At the HSE06 level, the strontium calcium molybdenum oxide Sr2CaMoO6 (P21/c, monoclinic) shows a calculated direct band gap of 3.83 eV. In experiments on it, the band gap is 2.7 eV (powder, diffuse reflectance).
At the r²SCAN+rVV10 level, tetragonal Cu2ZnSiTe4(001)/cubic InAs(100) shows a W_sep of 1.13 J m-2, a shortest nearest-neighbour distance across the interface of 2.36 Å and an interface dipole potential of -0.483 eV.
At the r²SCAN+rVV10 level, Cu(001) bonded to LaInO3(010) shows an equilibrium interfacial distance d0 of 1.56 Å.
According to r²SCAN+rVV10, P63/mmc Zr(0001) on Im-3m Na(110), fit 3 has a W_sep of 1.24 J m-2, a shortest nearest-neighbour distance across the interface of 3.22 Å and a contact potential difference Φ(Zr) − Φ(Na) of 1.45 eV.
At the r²SCAN+rVV10 level, cubic KCl(100)/rhombohedral GeSb2Te4(0001) shows a W_sep of 0.191 J m-2, a shortest nearest-neighbour distance across the interface of 3.63 Å and an interface dipole potential of -0.305 eV.
According to r²SCAN+rVV10 with HSE06 band edges, hexagonal Pt2Si3(10-10) deposited on cubic InP(110) (remark: this method failed a lab check: a barrier's change between two metals on one substrate) has an n-type SBH of 0.387 eV and a p-type SBH of 0.995 eV.
According to r²SCAN+rVV10 with HSE06 band edges, cubic TmAu(110) deposited on cubic CdSe(110) (remark: this method failed a lab check: a barrier's change between two metals on one substrate; 4f levels left out) has an n-type SBH of -0.230 eV and a p-type SBH of 1.62 eV.
At the r2SCAN level, Zr2Mn3Ni intermetallic (R-3m, rhombohedral) shows a net spin moment of 1.23 μB/atom.
At the r²SCAN+rVV10 level, a two-layer ZrI2 slab shows a work of separation W_sep of 0.240 J m-2, a shear stiffness per unit area of 8.36 GPa/nm and a spacing between the closest atomic planes of the two layers of 3.11 Å.
According to r²SCAN+rVV10, delafossite PtCoO2(0001)/rhombohedral Bi2Se3(0001) (remark: this method failed a lab check: work of separation) has a W_sep of 2.43 J m-2.
At the r²SCAN+rVV10 with HSE06 band edges level, Im-3m Ta(110) on Pnma BaSi2O5(100) (remark: this method failed a lab check: a barrier's change between two metals on one substrate) shows an n-type SBH of 1.14 eV and a p-type SBH of 5.54 eV.
At the r2SCAN level, Hf2Sn intermetallic (P63/mmc, hexagonal) (partner: Cu(111)) shows a r2SCAN work of adhesion to Cu(111) of 2.50 J m-2 and a wetting ratio with the copper (111) surface calculated using the r²SCAN meta-GGA of 0.798.